First-principles data

formula; space group; case; experiment; method; remark; maximum zone-center phonon frequency (no LO-TO splitting) [cm⁻¹]
WCo3Al2; P4/mmm; -0.75% biaxial strain in the (001) plane; -; DFT (PBEsol); without LO-TO splitting; 393
Ga5AlP2Sb4; P3m1; -; -; DFT (r2SCAN); without LO-TO splitting; 353
Sr3La4O9; R32; -; -; MACE-MPA-0 (machine-learned potential); without LO-TO splitting; 571
In3Ga3AlP7; R3m; -; -; DFT (r2SCAN); without LO-TO splitting; 449
tantalum diarsenide; P6422; -; TaAs2 (C2/m): highest zone-centre phonon = 286 cm⁻¹ (by Raman scattering, on a single crystal); HISS; without LO-TO splitting; 216
zinc germanium phosphide; P-4m2; -; ZnGeP2 (I-42d): highest zone-centre phonon = 399 cm⁻¹ (optical phonon spectroscopy); DFT (PBEsol); without LO-TO splitting; 377
MgSbSe2I; C2/m; +1.6% uniaxial strain along [100], other dimensions held; -; DFT (r2SCAN); without LO-TO splitting; 260
PbRuTeO6; P312; at 5 GPa; -; DFT (PBEsol); without LO-TO splitting; 644
LaPd2GeSi; I4mm; -; -; hybrid DFT (HSE06); without LO-TO splitting; 319
ordered MgGe0.5Si0.5Sb2; I-4; -; -; PET-OMat-S (machine-learned potential); without LO-TO splitting; 318
Hf4AuZn; Cmmm; -; -; DFT (r2SCAN); without LO-TO splitting; 165
Au3AgZn4; R-3m; +2.25% shear strain between [0001] and [11-20]; -; DFT (r2SCAN); without LO-TO splitting; 159
BaCu2SiTe3Se; Cm; -; -; DFT (PBEsol); without LO-TO splitting; 379
In3BAs3Sb; Pm; -; -; SOGGA; without LO-TO splitting; 518
ordered LuTa0.5Nb0.5Se4; C2; -; -; PET-OMAD-S (machine-learned potential); without LO-TO splitting; 264
La3YAs4; Cmmm; -; -; DFT (PBEsol); without LO-TO splitting; 180